Simulation summary

TiTcO4 [P-421m] by r²SCAN -> compression modulus 241 GPa
Hf4P3N2 [P6_3/mmc, no. 194] by r²SCAN -> compression modulus 159 GPa
ErNb4Se8 [P6_3/mmc, no. 194] by r2SCAN+rVV10 -> compression modulus 69 GPa
LaAlS3 [Pna2_1, no. 33] by r2SCAN+rVV10 -> compression modulus 61 GPa
NbAu2 [I4/mmm, no. 139] by r²SCAN -> compression modulus 171 GPa
alpha-germanium selenide [Pnma, no. 62] by r²SCAN -> compression modulus 23 GPa [expt.: bulk modulus 37.9 GPa]
ScMg4NbRh4 [Cmmm, no. 65] by r²SCAN -> compression modulus 95 GPa
Y5Ru4Te5 [P4/n, no. 85] by r2SCAN+rVV10 -> compression modulus 93 GPa
Cs2ZrO3 [Cmcm] by r2SCAN+rVV10 -> compression modulus 33 GPa
Cu6RhO8 [P-1, no. 2] by r²SCAN -> compression modulus 126 GPa
BaScThZrN4 [P2/m, no. 10] by r²SCAN -> compression modulus 158 GPa
Zr2GaBi2Sb [P-4m2] by r²SCAN -> compression modulus 89 GPa
Cu5Ta4O12 [C2/m, no. 12] by r²SCAN -> compression modulus 126 GPa
BeS2O7 [P-42_1m, no. 113] by r2SCAN+rVV10 -> compression modulus 39 GPa
NbMnFe2Sn8 [P422, no. 89] by r2SCAN+rVV10 -> compression modulus 84 GPa
Er5TlGa2 [I4/mcm, no. 140] by r²SCAN -> compression modulus 67 GPa
Ti5Ta2N8 [P-1, no. 2] by GGA-PBEsol -> compression modulus 281 GPa
Mg4TiNbRh4 [Cmmm, no. 65] by r²SCAN -> compression modulus 101 GPa
Rb4Hf5O12 [P-3] by r2SCAN+rVV10 -> compression modulus 92 GPa
LuTiSi [P4/nmm] by r²SCAN -> compression modulus 102 GPa
Ge5V6O25 [R-3] by r²SCAN -> compression modulus 36 GPa
Gd6CmO12 [R-3, no. 148] by r²SCAN -> compression modulus 141 GPa
Cs8K4La4H3F21 [P-1, no. 2] by r²SCAN -> compression modulus 27 GPa
Cs2CoF6 (cesium hexafluorocobaltate(IV)) [Fm-3m, no. 225] by r2SCAN+U -> compression modulus 19 GPa
CdZnSn2N4 [Pmn2_1, no. 31] by r2SCAN+rVV10 -> compression modulus 146 GPa
L12 Pt3Zn by r²SCAN -> compression modulus 236 GPa
Lu3ScCr6O24 [C2, no. 5] by r²SCAN -> compression modulus 78 GPa
Hf3ZrO8 [P1] by r²SCAN -> compression modulus 218 GPa
Lu2HgO4 [C2/m] by r²SCAN -> compression modulus 132 GPa
Ba2SrAgAsTe2 [P6_3/mmc, no. 194] by r2SCAN+rVV10 -> compression modulus 41 GPa
MgGa2Te4 [R-3m, no. 166] by r2SCAN+rVV10 -> compression modulus 29 GPa
Tl2SnAs2O6 [P-3m1] by r2SCAN+rVV10 -> compression modulus 52 GPa